DFT results

rock-salt BaSe [Fm-3m] / SevenNet-l3i5 (machine-learned potential) / volume: 37 Å3/atom; vs experiment: volume 35.94 Å³/atom (diffraction)